Computed values

BaSrHgGe (F-43m, cubic) (cell parameters taken from BaSrHgSn) was studied in hybrid DFT (HSE06), where its calculated smallest direct gap equals 0.658 eV.
Within DFT (r2SCAN), Mg2Cd5Te7 (R3m, rhombohedral) (+0.75% equibiaxial strain in (0001)) is found to have a mean electron mass of 0.12 electron masses.
In experiments on SnSe (Fm-3m), the volume is 27.27 Å³/atom (diffraction). Within DFT (LDA), alpha-tin monoselenide is found to have a volume of 25.9 Å³ per atom.
MnCu2Zn (P4/mmm) was studied in DFT-PBEsol, where its density of states within about 0.4 eV of the Fermi level equals 0.617 states/eV per atom and its largest spin moment on one atom equals 3.183 μB.
Within rev-vdW-DF2, Hf2ZrNbS8 (P3m1) (-0.8% uniaxial strain along [1-100]) is found to have a volume of 21.3 Å³ per atom.
BaPd2Te4 (P21/m, monoclinic) was studied in DFT (r2SCAN), where its volume equals 31.8 Å³ per atom.
Within DFT-PBEsol, Mg2SiSe4 (Fd-3m, cubic) is found to have an energy of formation of -0.78 eV per atom.
YAu4Ag2 (I4/mmm, tetragonal) (+1% equibiaxial strain in (001)) was studied in DFT-PBEsol, where its volume equals 18.9 Å³ per atom.
SrZrO3 (SZO) (Cmcm, orthorhombic) (pressurized to 7.5 GPa) was studied in hybrid DFT (HSE06), where its calculated band gap equals 5.23 eV.
Within DFT-PBEsol, Ba2Zn2GeSn (P-6m2, hexagonal) (under uniaxial strain of +1.5% in the [0001] direction) is found to have a volume of 29.0 Å³ per atom.
Cs2AuH5 (I4mm, tetragonal) ((001)-plane biaxial strain: -3%, cell clamped out of plane) was studied in optB88-vdW, where its mean electron mass equals 0.64 electron masses.
Pb2Sc2O5 (Pbam, orthorhombic) (pressurized to 6 GPa) was studied in DFT (LDA), where its calculated smallest direct gap equals 1.570 eV.